DFT results

According to r²SCAN, O4SiTh [I41/amd] has a cell volume per atom of 13.5 A^3/atom. In the lab, O4SiTh (I41/amd) shows a volume of 13.43 Å³/atom (diffraction).
According to PBEsol, the Nb(Mo) defect in IK3Mo2O7 [P63/mmc] (1 in 4) has an a-axis length of 6.156 Å, a length of lattice vector c of 15.52 Å, an average distance from the dopant site to its 4 nearest neighbors of 1.863 Å and a per-atom volume change ΔV/V0 of 0.822 %.
According to LDA, AsTa [P-6m2] (under +1.5% of biaxial strain in the (0001) plane) has an average DOS within approximately ±0.4 eV of the Fermi level of 0.212 states/eV per atom.
According to PET-MAD-S 1.6 (machine-learned potential), the (001) surface of Si-I (16.3 Å film, hydrogen-capped) has a surface energy γ relative to the bulk crystal and gas-phase H2 of 0.604 J m-2.
According to PBE, the (001) surface of GeSiTi [C2/c] (4.3 Å film) has a work function of 3.90 eV.
According to rev-vdW-DF2, C [R-3m] has a cell volume per atom of 8.9 A^3/atom. In the lab, C (Fd-3m) shows a volume of 5.67 Å³/atom (293 K, diffraction).
At the PBE+rVV10L level, a neutral Mo vacancy in WMoS4 [P-6m2] (24-atom cell) (remark: doubtful: the moment doesn't fit the electron count, so bands are partly filled on this k-mesh) shows a calculated energy gap between occupied and unoccupied states of 0.000 eV.
According to PBEsol, the Cu(Zn) defect in Br5Cs3Zn [I4/mcm] (1 in 4) has an a-axis length of 9.517 Å, a length of lattice vector c of 15.02 Å, an average distance from the dopant site to its 4 nearest neighbors of 2.372 Å and a per-atom volume change ΔV/V0 of -0.300 %.
At the PBE level, Al substituting for Si in GeSi2O6 [C2] (1 in 8) shows a net spin magnetic moment per cell of 0.999 μ_B and a largest local spin magnetic moment μ_spin of 0.166 μ_B.
According to PBE, As4GaIn5P2 [Pm] has an a-axis length of 7.407 Å, a unit-cell edge length b of 4.261 Å, a length of lattice vector c of 10.47 Å, a density of 5.051 g/cm3, a mean distance to the closest neighbouring atom of 2.579 Å and an angle β between the conventional lattice vectors a and c of 90.03 °.
At the PBE level, Ge5Si6Sn [P31m] (remark: doubtful: it includes the strain energy of another functional's geometry) shows an E_form of 0.08 eV per atom.
At the LDA level, the (101) surface of Cu2GeSe4 [I-42m] (4.8 Å film) (remark: doubtful: it includes the strain energy of another functional's geometry) shows a surface energy per unit area of 0.48 J m-2.